1. A15 Nb$_{3}$Te: HSEsol calculated band gap 0.00 eV; vs experimental value: band gap 0 eV (A15, a metal, no gap)
2. AgAuAl$_{2}$ (space group Pm, No. 6), (1,1) superlattice: SCAN calculated band gap 0.00 eV
3. Fe$_{2}$CoAl$_{2}$Ga$_{2}$ (space group Fmmm, No. 69), (1,1) superlattice: r2SCAN calculated band gap 0.00 eV
4. Ir2TeSeF2 (space group P3m1), 1 + 1 superlattice: HSE06+D3 calculated band gap 1.92 eV
5. Ga$_{3}$AsSb$_{2}$ (space group F222, No. 22): SOGGA calculated band gap 0.00 eV
6. Cr5Ge (space group Cmmm): PBEsol calculated band gap 0.00 eV
7. Ag$_{2}$SiTeSe$_{2}$ (space group Cmc2$_{1}$, No. 36): HSE06 calculated band gap 1.69 eV
8. ferroelectric LiTaO3 (space group R3c): QSGW calculated band gap 6.69 eV; vs experimental value: band gap 4.53 eV (powder, diffuse reflectance)
9. Ti$_{4}$NiPt (space group P4/nmm, No. 129), (2,2) superlattice: r2SCAN calculated band gap 0.00 eV
10. CuSiAsTe (space group R3m, No. 160): HSE06 calculated band gap 0.00 eV
11. MoS$_{2}$ (molybdenum disulphide) (space group R$\bar{3}$m, No. 166): PBEsol+DMFT calculated band gap 0.00 eV
12. ordered Pd$_{3}$Al$_{0.5}$In$_{0.5}$ (space group Fm$\bar{3}$m, No. 225), (1,1) superlattice: PBEsol calculated band gap 0.00 eV